Computed values

MoSSe, sheet by DFT-PBE => computed lowest direct bandgap 1.556 eV
rutile VO2 (space group P42/mnm), spins ferromagnetic by rSCAN => N(E) within ~0.4 eV of EF 0.473 states/eV per atom, spin polarization around the Fermi energy 99.99 %, maximum spin magnetic moment on a single atom 0.941 μB
ordered YSc₀.₅In₀.₅N₂ (space group Pmmm) by DFT (LDA) => effective mass of electrons 0.19 m_e
ordered Sn₀.₁₂₅Si₀.₃₇₅Ge₀.₅ (space group I4̄2m), sheared by +1.2% between the [001] and [110] axes by GFN1-xTB (tight binding) => lowest ω_opt(Γ) (< 0 if imaginary) 59.27 cm⁻¹
Sc3AlN4 (space group Pm), -3% biaxial strain in the (010) plane by DFT-HSE06 => computed electronic band gap 2.0 eV
Cu (space group I4/mmm) by DFT-r2SCAN => cell volume per atom 12 Å^3/atom; vs experiment: Cu (Fm-3m): volume = 11.50 Å³/atom (diffraction)
C16 Zr₂Fe, +1.5% strain applied along the [100] axis by DFT (LDA) => lowest ω_opt(Γ) (< 0 if imaginary) 71.34 cm⁻¹
LaLuAl₂O₆ (space group P3̄m1) by DFT-r2SCAN => computed lowest direct bandgap 4.328 eV
GaB2N2P (space group P3m1) by MACE-MPA-0 (machine-learned potential) => C44 89.04 GPa, Poisson's ratio (Voigt–Reuss–Hill average) 0.301, estimated Vickers hardness (empirical correlation) 13.81 GPa, aggregate compressional wave velocity VP 8.627 km/s, transverse elastic wave velocity in the polycrystal 4.604 km/s, Debye temperature from elastic constants 719.3 K
Li₃TaO₄ (space group Pmn2₁) by DFT-PBEsol (remark: doubtful) => unit-cell parameter c 4.786 angstrom
PbCd₃Se₄ (space group R3m) by DFT-PBEsol => cell volume per atom 31 Å^3/atom
BiIn₃PAs₃ (space group Amm2) by DFT-PBE => ρ_calc 5.419 g/cm3, average nearest-neighbor distance 2.691 angstrom, a-axis length 4.417 angstrom, cell parameter along the b axis 8.961 angstrom, unit-cell parameter c 12.53 angstrom, average Bi-site bond length (4 nearest neighbors) 2.845 angstrom
CSiO₄ (space group C222₁) by DFT-PBE => cell volume per atom 11 Å^3/atom
B2 CoFe (space group Pm3̄m) by DFT (LDA) => net spin moment 2.2 Bohr magnetons per atom; vs experiment: saturation moment per atom = 2.4 μB (nearly complete atomic order)
C1b PtMnSb by DFT-PBEsol => net spin moment 1.3 Bohr magnetons per atom; vs experiment: saturation moment per atom = 1.38 μB (C1b, 0 K, slowly cooled from 850 C, ordered)
RuRhCo6 (space group Pmm2) by DFT (LDA) => net spin moment 1.1 Bohr magnetons per atom
HfTi₆C₇ (space group R3̄m), at 8 gigapascals by MACE-MPA-0 (machine-learned potential) => cell volume per atom 10 Å^3/atom
SrAgCrF₆ (space group P3̄1c) by PBE+U => net spin moment 0.3 Bohr magnetons per atom
Mn₃Zn₂Al (space group P4/mmm) by revPBE => N(E) within ~0.2 eV of EF 0.708 states/eV per atom, spin polarization around the Fermi energy -48.31 %, maximum spin magnetic moment on a single atom 3.059 μB
Li4AgCuAs2 (space group R3m) by DFT-HSE06 => computed electronic band gap 0.7 eV
Sc₂PCl₃ (space group P4/mmm), +1.5% strain applied along the [110] axis by PET-MAD-S 1.6 (machine-learned potential) => E_strained − E_unstrained 1.767 meV/atom, uniaxial stress (tension positive) 1.641 GPa
In₄Al₂N₅P (space group Cm) by DFT-PBEsol => minimum first-shell distance around In 2.108 angstrom, longest center-to-vertex distance in the In coordination polyhedron 2.431 angstrom
Si₃CGe₂ (space group Cm), biaxial ε∥ = +1%, (010) plane by PET-OMat-S (machine-learned potential) => cell volume per atom 18 Å^3/atom
ordered Mg₀.₅Zn₀.₅O (space group R3m), biaxial ε∥ = +2.4%, (0001) plane by DFT-PBEsol => ε(0) 8